[PET-MAD-S 1.6 (machine-learned potential)] Ga3AsSb2 (I-4m2, No. 119), with the lattice vectors of In3AsSb2: lowest optical phonon frequency at Γ (imaginary shown as negative) = 65.50 1/cm
[SevenNet-l3i5 (machine-learned potential)] PtCdSi (F-43m, No. 216): lowest optical phonon frequency at Γ (imaginary shown as negative) = 89.65 1/cm
[PW91] NiO2 (nickel dioxide), atomically thin sheet, biaxial strain ε_∥ = +1.5%: lowest optical phonon frequency at Γ (imaginary shown as negative) = 470.9 1/cm
[DFT (PBE)] AlCuO2 (P63/mmc), on the lattice of ScCuO2: lowest optical phonon frequency at Γ (imaginary shown as negative) = 76.87 1/cm, one-third of the trace of the high-frequency dielectric tensor = 5.091, directionally averaged long-wavelength refractive index = 2.256 [lab value: unstrained AlCuO2 (R-3m): electronic permittivity = 3.6 (single crystal, along c, refractive index from interference fringes)]
[DFT (PBE)] ordered Si0.5Ge0.25Sn0.25 (P3m1, No. 156), P = 4 GPa: lowest optical phonon frequency at Γ (imaginary shown as negative) = 44.06 1/cm
[PET-OMAD-S (machine-learned potential)] ordered Ta0.5Nb0.5C (P-6m2, No. 187), with the lattice vectors of TaNbN2: lowest optical phonon frequency at Γ (imaginary shown as negative) = 146.6 1/cm
[DFT (PBEsol)] In3AlSb2As2 (C2, No. 5): lowest optical phonon frequency at Γ (imaginary shown as negative) = 46.24 1/cm
[PET-OMAD-S (machine-learned potential)] InBN2 (P-6m2, No. 187): lowest optical phonon frequency at Γ (imaginary shown as negative) = -689.5 1/cm
[MACE-MPA-0+D3(BJ) (machine-learned potential)] TlCu7O4 (P2/m, No. 10): lowest optical phonon frequency at Γ (imaginary shown as negative) = 36.58 1/cm
[PET-OMat-S (machine-learned potential)] C, sheet: lowest optical phonon frequency at Γ (imaginary shown as negative) = 866.1 1/cm
[rev-vdW-DF2] Si3H (P-3m1, No. 164): lowest optical phonon frequency at Γ (imaginary shown as negative) = 75.58 1/cm
[r2SCAN meta-GGA] WPb2 (P6_222, No. 180): lowest optical phonon frequency at Γ (imaginary shown as negative) = 37.92 1/cm
[r2SCAN meta-GGA] InGa2PAs2 (P3m1): lowest optical phonon frequency at Γ (imaginary shown as negative) = 48.44 1/cm
[SevenNet-l3i5 (machine-learned potential)] AlIn2GaO6 (R3, No. 146): lowest optical phonon frequency at Γ (imaginary shown as negative) = 136.6 1/cm
[GFN1-xTB (tight binding)] In2AlP3 (I-4m2, No. 119): lowest optical phonon frequency at Γ (imaginary shown as negative) = 56.04 1/cm
[DFT (PBEsol)] wurtzite indium phosphide: lowest optical phonon frequency at Γ (imaginary shown as negative) = 50.16 1/cm
[CHGNet 0.3.0 (machine-learned potential)] CuGaS2 (copper gallium sulfide) (P4/mmm, No. 123), under uniaxial strain of +3% in the [001] direction, other dimensions fixed: lowest optical phonon frequency at Γ (imaginary shown as negative) = -226.0 1/cm
[EAM (force field)] MoAl2 (P4/mmm, No. 123): lowest optical phonon frequency at Γ (imaginary shown as negative) = -54.15 1/cm
[MACE-MPA-0 (machine-learned potential)] GeSn2N4 (P2_1/m, No. 11), shear strain of +5.4% between the [100] and [010] directions: lowest optical phonon frequency at Γ (imaginary shown as negative) = 67.66 1/cm
[DFT (PBE)] MgZnSe2 (P3m1), +2.4% biaxial strain in the (0001) plane, other dimensions held: lowest optical phonon frequency at Γ (imaginary shown as negative) = 58.17 1/cm
[PBE+D3(BJ)] Al3InP4 (P-43m), -0.5% uniaxial strain along [001]: lowest optical phonon frequency at Γ (imaginary shown as negative) = 90.20 1/cm
[SevenNet-l3i5 (machine-learned potential)] GaPb2BiO6 (Fm-3m, No. 225): lowest optical phonon frequency at Γ (imaginary shown as negative) = -197.3 1/cm
[DFT (PBEsol)] half-Heusler LuNiSb: lowest optical phonon frequency at Γ (imaginary shown as negative) = 161.4 1/cm
[DFT (PBE)] ZnSnN2 (R-3m): lowest optical phonon frequency at Γ (imaginary shown as negative) = 46.99 1/cm